DFT results

Formula; Space group; Case; Theory; Remark; Result; experiment
tetragonal Al8Pb; I4/mmm; -; HSE; -; density of electronic states g(E) within roughly 0.2 eV on either side of the Fermi level 0.372 states/eV per atom; -
trigonal Ga3AlTeSe3; P3m1; (0001)-plane biaxial strain: +1.5%, cell clamped out of plane; HSE06+D3; -; "calculated minimum vertical band gap 1.116 eV; strain-induced change in total energy 3.730 meV per atom; half-trace of the in-plane stress tensor (compression negative) 1.603 GPa"; -
orthorhombic CuZn; Pmmn; -; GGA-PBEsol; -; "crystal density 8.651 g/cm3; mean nearest-neighbour distance 2.525 Å; length of lattice vector a 2.635 Å; cell length b 3.615 Å; cell parameter along the c axis 5.197 Å; average distance from the Cu site to its 12 nearest neighbors 2.584 Å"; CuZn (zhanghengite, Pm-3m): density 8.32 g/cm³ (calculated from X-ray cell)
RbCd4P2Bi; R-3m; -; PET-OMat-S (machine-learned potential); without LO-TO splitting; highest phonon wavenumber at q = 0 (without LO–TO splitting) 237 cm⁻¹; -
monoclinic VF4; P21/c; spin-unpolarized; rev-vdW-DF2; -; calculated band-gap energy 0.00 eV; -
tetragonal LaPbO2Br; I4mm; -; SevenNet-l3i5+D3(BJ) (machine-learned potential); -; volume 22.0 Å^3/atom; -
trigonal SnB2O3F2; P31m; -; LDA; without LO-TO splitting; highest phonon wavenumber at q = 0 (without LO–TO splitting) 1021 cm⁻¹; -
TaNbNi3; P4mm; -; r²SCAN; -; density of electronic states g(E) within roughly 0.2 eV on either side of the Fermi level 0.512 states/eV per atom; -
MgMnCoPt; P-42m; -; r²SCAN; -; "length of lattice vector a 6.054 Å; cell parameter along the c axis 6.173 Å; crystal density 9.782 g/cm3; mean nearest-neighbour distance 2.597 Å; minimum distance from Mn to its nearest neighbors 2.547 Å; distance from manganese to the furthest atom in its first coordination sphere 3.241 Å"; -
trigonal LuHBrI; P-3m1; -; r2SCAN+D3(BJ); -; E_form -1.64 eV/atom; -
Y3Tl; Pm-3m; -0.75% biaxial strain in the (111) plane; HSE; without LO-TO splitting; highest phonon wavenumber at q = 0 (without LO–TO splitting) 173 cm⁻¹; -
Zr2V3Cr; R-3m; -; LAK; doubtful: it includes the strain energy of another functional's geometry; E_form 0.15 eV/atom; -
SnInBiTe4; -; two-dimensional crystal; vdW-DF-cx; doubtful; E_vac − E_CBM 4.95 eV; -
Lu2Pd5B4; Fmmm; -; r2SCAN+SOC; -; volume 13.4 Å^3/atom; -
tetragonal AgCuSeO4; I-4; -; GGA-PBEsol; -; density of electronic states g(E) within roughly 0.2 eV on either side of the Fermi level 0.281 states/eV per atom; -
orthorhombic Ru6Al5Si; Cmmm; -; r²SCAN; -; E_form -0.75 eV/atom; -
orthorhombic LuSe5; Cmcm; (010)-plane biaxial strain: -3%; rev-vdW-DF2; -; volume 25.4 Å^3/atom; -
monoclinic Co3Ag4Cu; P2/m; -; PET-OMat-S (machine-learned potential); -; lowest zone-center optical phonon frequency (negative if imaginary) -28.16 cm⁻¹; -
monoclinic Ta2Nb4FeIr; Pm; -; GGA-PBEsol; -; average distance from the Nb site to its 14 nearest neighbors 2.948 Å; -
tetragonal LaYMgAl; P4mm; keeping the LaYAgAl lattice; BLYP; doubtful; mean carrier speed at the Fermi energy 2.211 10⁵ m/s; -
orthorhombic RbKS; Pnma; -; PET-OMat-S+D3(BJ) (machine-learned potential); -; "G_VRH 9.76 GPa; Hill-averaged Young's modulus 25.14 GPa; Poisson's ratio from the Hill-averaged bulk and shear moduli 0.288; v_L (polycrystal) 3.460 km s⁻¹; transverse acoustic velocity v_T in polycrystalline form 1.887 km s⁻¹; θ_D^el 198.1 K"; -
orthorhombic As2Se3; Pnma; -; LDA; -; calculated band-gap energy 0.61 eV; As2Se3 (amorphous): optical gap 1.8 eV (300 K, optical absorption)
tetragonal Mg2HfPb; P4/mmm; +2.25% shear deformation between [100] and [001]; MS0; -; "density of electronic states g(E) within roughly 0.2 eV on either side of the Fermi level 0.447 states/eV per atom; mean carrier speed at the Fermi energy 6.163 10⁵ m/s; strain-induced change in total energy 1.731 meV per atom; τ 1.112 GPa"; -
N; P-1; -; GAM; -; calculated minimum vertical band gap 6.910 eV; N2 (Pa-3): optical gap 8.5 eV (film, 6 K, VUV absorption)
orthorhombic SrLi2Ag; Cmcm; -; GGA-PBEsol; -; volume 25.3 Å^3/atom; -
Ag7Cu; Fm-3m; -; BEEF-vdW; -; volume 17.9 Å^3/atom; -
tetragonal RbMgSb; P4/nmm; -; r²SCAN; -; "reciprocal of the direction-averaged inverse hole effective mass 0.529 mₑ; G_VRH 13.90 GPa; Hill-averaged Young's modulus 34.60 GPa; elastic tensor component C11 54.26 GPa; elastic tensor component C12 7.41 GPa"; -
tetragonal V5CoSi2; P-4m2; -; MS0; -; density of electronic states g(E) within roughly 0.2 eV on either side of the Fermi level 0.697 states/eV per atom; -
orthorhombic Ge2SnSiO8; Pmmm; +2% [001] uniaxial strain, lateral dimensions fixed; GLLB-SC; -; calculated minimum vertical band gap 3.381 eV; -
cubic VRu2Zn; Fm-3m; -; MACE-MPA-0 (machine-learned potential); -; E_form -0.22 eV/atom; -
RuNi2Pt2Pd; I-4m2; -; GGA-PBEsol; -; E_form -0.01 eV/atom; -
LuNiIn2; Cmcm; +2.4% biaxial strain in the (001) plane; r²SCAN; -; "density of electronic states g(E) within roughly 0.2 eV on either side of the Fermi level 0.384 states/eV per atom; strain-induced change in total energy 7.657 meV per atom; half-trace of the in-plane stress tensor (compression negative) 2.607 GPa"; -